DFT results

compound & symmetry & system & method & remark & result & lab value \\
\hline
tetragonal Ca4SnTe5 & I4/mmm, No. 139 & at p = 3 GPa & DFT-HSE06 & - & computed energy band gap 0.85 eV & - \\
wurtzite CdO & P63mc & -1% uniaxial strain along [11-20] & PET-OMat-S (machine-learned potential) & without LO-TO splitting & highest-frequency Γ mode without LO–TO splitting 431 cm^-1 & unstrained CdO (rocksalt, Fm-3m): highest zone-centre phonon 262 cm⁻¹ (infrared measurements) \\
tetragonal Sn5S2SeTe2 & I4mm, No. 107 & - & mTASK & - & computed energy band gap 0.49 eV & - \\
monoclinic C5H5FBrN & P2_1/m, No. 11 & - & r²SCAN+D4 & - & computed energy band gap 2.78 eV & - \\
rhombohedral TiPt2S6 & R-3, No. 148 & at p = 3 GPa & HSE06+D3 & - & computed energy band gap 1.22 eV & - \\
tetragonal Zn5SeTe4 & I-4, No. 82 & - & DFT-PBEsol & without LO-TO splitting & highest-frequency Γ mode without LO–TO splitting 206 cm^-1 & - \\
orthorhombic RuIrO4 & Pmn2_1, No. 31 & (001) in-plane biaxial strain of +2.4% & MS1 & - & volume per atom 10.8 A^3/atom & - \\
tetragonal NpPd2Si2 & I4/mmm, No. 139 & (110) in-plane biaxial strain of +2.4% & PBEsol+SOC & not the ground state & net spin moment 0.66 Bohr magnetons per atom & - \\
rhombohedral Ac2SH4 & R-3m, No. 166 & - & SevenNet-0 (machine-learned potential) & without LO-TO splitting & highest-frequency Γ mode without LO–TO splitting 988 cm^-1 & - \\
orthorhombic dichromium boride (Cr2B) & Fddd, No. 70 & - & AM05 & - & computed energy band gap 0.00 eV & band gap 0 eV (a metal, no gap) \\
C5F2BrI2N & P21/c & - & r²SCAN+D3(BJ) & - & average high-frequency dielectric constant 3.210; polarization-averaged long-wavelength refractive index 1.792 & - \\
tetragonal GaSnBi & I4mm, No. 107 & (100) in-plane biaxial strain of +1% & DFT-HSE06 & doubtful & E_strain 1.372 meV/atom & - \\
AsOF & Cc & +3% biaxial strain in the (100) plane, other dimensions held & PBEsol+D3 & - & directional harmonic mean hole mass ⟨1/m_h*⟩⁻¹ 1.667 m_e & - \\
monoclinic Pb4Zn2Se3Te3 & C2/m, No. 12 & - & DFT-r2SCAN & - & volume per atom 29.9 A^3/atom & - \\
Cu2MgSiSSe3 & Cm & - & PBEsol+U & - & average electron effective mass 0.16 m_e & - \\
tetragonal YRu4Si6 & I-42m, No. 121 & -3% [110] uniaxial strain & DFT-PBEsol & - & computed energy band gap 0.00 eV & - \\
monoclinic Hg2Be3Se3Te2 & Cm, No. 8 & +2% [010] uniaxial strain & DFT-HSE06 & - & computed min. direct gap 1.503 eV; E_strain 2.076 meV/atom; uniaxial tensile stress (negative in compression) 1.400 GPa & - \\
trigonal Zr3NbMg2C2 & P-3m1, No. 164 & P3m1 configuration, 0% heteroatomic pairs & DFT-HSE06 & doubtful: it includes the strain energy of another functional's geometry & formation energy from the elements -0.51 eV atom⁻¹ & - \\
Kr & Fm-3m & at 4 GPa & r²SCAN+D3(BJ) & - & bulk modulus B_0 24 GPa & Kr (fcc, Fm-3m) at ambient pressure: bulk modulus 3.5 GPa \\
hexagonal VW3S2Se6 & P-6m2, No. 187 & - & v2-sregTM & - & DOS within ~0.4 eV of E_F 0.095 states/eV per atom; spin polarization near the Fermi level -24.41 %; maximum site-projected spin moment 0.941 μ_B & - \\
triclinic Si3Ge5O16 & P1, No. 1 & at p = 3 GPa & vdW-DF2 & - & computed energy band gap 3.96 eV & - \\
trigonal BaCo2F6 & P-31m, No. 162 & - & DFT-PBEsol & - & volume per atom 15.4 A^3/atom & - \\
tetragonal Eu3Mg4Y & P4/mmm, No. 123 & - & DFT-PBEsol & - & DOS within ~0.2 eV of E_F 1.546 states/eV per atom; spin polarization near the Fermi level 50.80 %; shear modulus (VRH average) 17.67 GPa; Hill Young's modulus E_H 44.00 GPa; elastic stiffness constant C11 37.39 GPa; elastic stiffness constant C12 24.71 GPa & - \\
cubic TaMo2 & Fd-3m, No. 227 & - & DFT-PBEsol & - & bulk modulus B_0 250 GPa & - \\
hexagonal Pt2PbSi2 & P6_3/mmc, No. 194 & - & MACE-MPA-0 (machine-learned potential) & - & volume per atom 18.7 A^3/atom & - \\
tetragonal PbCdSe2 & I-42d, No. 122 & - & PET-MAD-S 1.6 (machine-learned potential) & - & volume per atom 33.9 A^3/atom & - \\
Sn2SiSe3S & Cc & - & DFT-HSE06 & - & formation energy from the elements -0.45 eV atom⁻¹ & - \\
orthorhombic silver aluminum sulfide (AgAlS2) & Pna2_1, No. 33 & uniaxial strain ∥ [001]: +3%, transverse dimensions constant & PET-OMAD-S+D3(BJ) (machine-learned potential) & - & E_strain 6.771 meV/atom; uniaxial tensile stress (negative in compression) 3.653 GPa & - \\
orthorhombic copper aluminum disulfide (CuAlS2) & Fdd2, No. 43 & - & DFT-r2SCAN & - & volume per atom 18.3 A^3/atom & CuAlS2 (I-42d): volume 18.38 Å³/atom (diffraction) \\
hexagonal Ni5Si & P-62m, No. 189 & - & SCAN & - & DOS within ~0.2 eV of E_F 1.213 states/eV per atom & - \\
tetragonal FeBr4 & I-42m, No. 121 & - & r²SCAN+D3(BJ) & - & computed energy band gap 0.00 eV & - \\
tetragonal AlB4N5 & I-4, No. 82 & uniaxial strain ∥ [001]: +3%, transverse dimensions constant & GFN1-xTB (tight binding) & - & directional harmonic mean hole mass ⟨1/m_h*⟩⁻¹ 0.906 m_e; E_strain 10.01 meV/atom; uniaxial tensile stress (negative in compression) 15.23 GPa & - \\